r2SCAN gives Ta2NbB2 in #127 a shear modulus μ of 192 GPa and a Young's modulus E of 464 GPa.

r2SCANh predicts that SrThN2 in R-3m has an E_form of -1.54 eV atom⁻¹.

r2SCAN+rVV10 predicts that a (11-20)-oriented surface of PaOs3B in #187 has an E_surf of 2.04 J/m².

r2SCAN predicts that AlAsO4 in #109 has an orientationally averaged coefficient of linear thermal expansion α_L at 300 K from fully quasiharmonic r²SCAN calculations of 6.2 ×10⁻⁶ K⁻¹, a r²SCAN fraction of the positive part of CTE(300 K) compensated by modes with γ_i < 0 of 0.00 % and a r2SCAN-calculated κ_ph/CLTE at T = 300 K of 4.47 MW/m.

HSE06 gives Si3P4 in #12 a theoretical band-gap energy of 1.26 eV.

HSE06 predicts that ZrTiRu3RhAlSi in #160 has a theoretical band-gap energy of 0.51 eV.

Boltzmann equation in PET-MAD, on a structure that the potential relaxed and DFT didn't gives Ba2MgTe3 in #62 (temperature: 300) an average phonon thermal conductivity at 300 K from Boltzmann transport with an ML potential of 1.09 W/mK, a largest eigenvalue of the κ_l tensor at 300 K (MLIP + BTE) of 1.48 W/mK, a phonon thermal conductivity κ_ph in the direction where it is lowest, from the Boltzmann equation with an ML potential at 300 K of 0.78 W/mK, a lattice thermal conductivity anisotropy ratio κ_max/κ_min at 300 K (BTE, machine-learned potential) of 1.90, an isotropic average of κ_l at 300 K in the absence of isotopic disorder (MLFF-based Boltzmann transport calculation) of 1.15 W/mK and a mean relative phonon linewidth at 300 K (BTE, machine-learning potential) of 1.46 %.

r2SCAN, harmonic gives Ba2Sc2O4(CO3) in #164 a minimum optical phonon frequency at q = 0 (r2SCAN, imaginary given as negative) of -120 cm^-1, a highest Γ-point phonon frequency without LO-TO splitting (r2SCAN) of 1445 cm^-1, a lowest r2SCAN vibrational frequency among modes that double the unit cell (negative for an imaginary mode) of -120 cm^-1, a phonon ω_min (r2SCAN, negative if imaginary, else 0) of -120 cm^-1 and a r²SCAN maximum phonon frequency ω_max of 1511 cm^-1.

r2SCAN gives a (20-1)-oriented surface of HfZrCu in #12 a workfunction of 3.98 eV.

HSE06 with spin-orbit coupling where it matters predicts that Tl4O3 in #11 (carriers: both) has a CBM effective mass of 0.30 m₀.

Experiment gives HgSe (F-43m) a formation enthalpy of -59.413 kJ/mol, or -0.30789 eV/atom (sphalerite, 298 K). r2SCAN+D4 gives zinc-blende HgSe in #216 an E_form of -0.25 eV atom⁻¹.

r2SCAN predicts that TlAuS in #12 has an E_form of -0.32 eV atom⁻¹.

r2SCAN gives the (0001) surface of ZnPt3O7 in R-3 an E_surf of 0.25 J/m².

r2SCAN+U gives CuAlF5 in #15 an E_form of -3.00 eV atom⁻¹.

r2SCAN gives V2MoC3 in #187 a shear modulus μ of 199 GPa and a Young's modulus E of 498 GPa.

r2SCAN gives MgAl3SiAs5 in #20 (temperature: 300) a lattice thermal conductivity along the most conductive direction at 300 K (BTE, r2SCAN) of 35.26 W/mK, a direction-averaged phonon thermal conductivity of the isotopically pure crystal at 300 K from the Boltzmann transport equation with r2SCAN of 31.97 W/mK, a fractional four-phonon contribution to the inverse lifetime of heat-carrying phonons at 300 K from Boltzmann transport theory at the r2SCAN level of 11.4 %, a Λ_50 at 300 K (phonon BTE, r2SCAN) of 321.4 nm, an a-axis lattice thermal conductivity at 300 K (r2SCAN, phonon BTE) of 25.12 W/mK and a κ_L along b at 300 K (r2SCAN, phonon BTE) of 35.26 W/mK.

r2SCAN predicts that ZnBeSiO4 in #146 has a shear modulus μ of 64 GPa and a Young's modulus E of 170 GPa.

r2SCAN+rVV10 gives the (021) surface of KAuH3 in Cmmm an E_surf of 0.26 J/m².

r2SCAN, from the Fermi surface gives CaY4PtAu9 in #107 an average Drude plasma frequency of 4.26 eV.

PBEsol predicts that Hf2BeB in #38 has a resistivity of a square wire of width 8 nm at 300 K, including spin-orbit coupling of 35.5 μΩ-cm.

r2SCAN, with a whole hole gives β-SO3 in #14 (element: S, hole: whole) a S K-edge energy at the first inflection point (full core hole) of 2478.7 eV, a full-core-hole first-peak position in S 1s XAS of 2479.2 eV, a σ_abs at the first S K-edge XAS peak (FCH) of 0.644 Mb and a photon energy of the most intense S 1s NEXAFS resonance with a full core hole of 2479.2 eV.

In the lab, GaN (wurtzite, P63mc) shows a band gap of 3.42 eV. HSE06 predicts that GaN in #136 has a theoretical band-gap energy of 3.19 eV.

HSE06+D3 gives Li2Sn2Te3 in R-3m a net spin moment of 0.00 Bohr magnetons per atom.

r2SCAN gives Ca6Ta7N14 in #148 a compression modulus of 201 GPa.

Boltzmann equation in r2SCAN, with Cu's mass set to 107.9 predicts that YCuTe2 in #156 (temperature: 300, mass of: Cu, mass: 107.9) has an off-diagonal share of the phonon thermal conductivity at 300 K from r2SCAN Boltzmann transport with one atomic species assigned a different mass of 3.06 %, a four-phonon contribution to the total scattering rate of heat-carrying phonons at 300 K with one element's mass modified (BTE, r2SCAN) of 10.4 %, a phonon MFP at 50% κ_L accumulation at 300 K from the r2SCAN BTE with the atomic mass of one element modified of 66.7 nm, a lattice thermal conductivity along the a axis at 300 K from the Boltzmann transport equation in r2SCAN with the atomic mass of one element changed of 3.12 W/mK, a κ_l,b (300 K, BTE, r2SCAN, mass substitution on one element) of 3.12 W/mK and a c-axis lattice thermal conductivity at 300 K from the Boltzmann transport equation in r2SCAN with the atomic mass of one element altered of 2.42 W/mK.

Boltzmann equation in r2SCAN predicts that Dy6ReO12 in #14 (remark: without scattering by spins) has a highest-to-lowest directional ratio of lattice thermal conductivity κ_l at 300 K obtained by solving the BTE with r2SCAN force constants of 1.59, a minimum over directions of the lattice thermal conductivity κ_l at 300 K from r2SCAN Boltzmann transport of 2.79 W/mK and an orientationally averaged κ_lat at 300 K from r2SCAN of 3.68 W/mK.

r2SCAN gives HoPt7Ge2 in #139 an E_form of -0.73 eV atom⁻¹.

In experiments on Mg3N2 (Ia-3), the band gap is 2.8 eV. HSE06 gives Mg3N2 in #60 a theoretical E_g (direct) of 2.60 eV.

HSE06+D3 gives TcP in F-43m an ε_s of 70.0.

isotropic Eliashberg theory in r2SCAN gives Sc3GaO in #221 (spin-orbit: if heavy) an isotropic Eliashberg T_c of 0.3 K.

r2SCAN predicts that LuY2Au6 in #139 has a charge-current spin polarization P_j (majority spin positive) of 0.00 %, a smallest unscreened plasma frequency for any polarisation direction of 4.70 eV, a maximum plasma frequency over all directions of 4.84 eV, a resistivity × mean free path (ρλ) of 16.5 10⁻¹⁶ Ω m², a ρλ along the best axis of 15.2 10⁻¹⁶ Ω m² and a (ρλ)_max (worst axis) of 17.3 10⁻¹⁶ Ω m².

spin-polarised G0W0@HSE06 gives LaCu2O4 in C2/c (start: HSE06) a HSE06+G0W0 offset of the lowest empty d level above the conduction band minimum of 0.00 eV.